First-principles data

According to PBE, zero-dimensional perovskite PbCs4Br6 in R-3c, no. 167 has an enthalpy of formation of -1.6 eV/atom. At the optB86b-vdW level, intermetallic GdNi in Cmcm, no. 63 shows an average volume per atom of 20 Å^3/atom. As measured, it has a volume of 20.62 Å³/atom (diffraction). According to r²SCAN0, FeLa4Sb2Se10 in Pbcm, no. 57 (geometry from r2SCAN plus rVV10 nonlocal correlation) has a theoretical E_gap of 2.6 eV. According to PBE, α-CsCl has an elastic modulus C33 of 32.4 GPa, an elastic modulus C44 of 4.9 GPa and an elastic modulus C66 of 4.9 GPa. Experiment gives CsCl (Pm-3m) a C44 of 8 GPa (CsCl type, 298 K). At the vdW-DF3-opt2 level, blue bronze Mo10K3O30 shows an average volume per atom of 14 Å^3/atom. Experiment gives Mo10K3O30 (C2/m) a volume of 14.08 Å³/atom (diffraction). According to revPBE+D3, grossite (Al4CaO7) has an enthalpy of formation of -3.0 eV/atom. Experimentally, Al4CaO7 (C2/c) has a formation enthalpy of -3.454 eV/atom (grossite, 298 K). At the HSE06+D3 level, EuIrGe3 (europium iridium germanide) in I4mm, no. 107 shows an elastic modulus C33 of 193 GPa, an elastic modulus C44 of 48.4 GPa and an elastic modulus C66 of 51.5 GPa. According to BEEF-vdW, ReCl3 (rhenium chloride) in R-3m, no. 166 has a lattice parameter a of 10.452 angstrom and a lattice parameter c of 21.241 angstrom. Experimentally, ReCl3 (R-3m) has a = 10.27, c = 20.37 Å.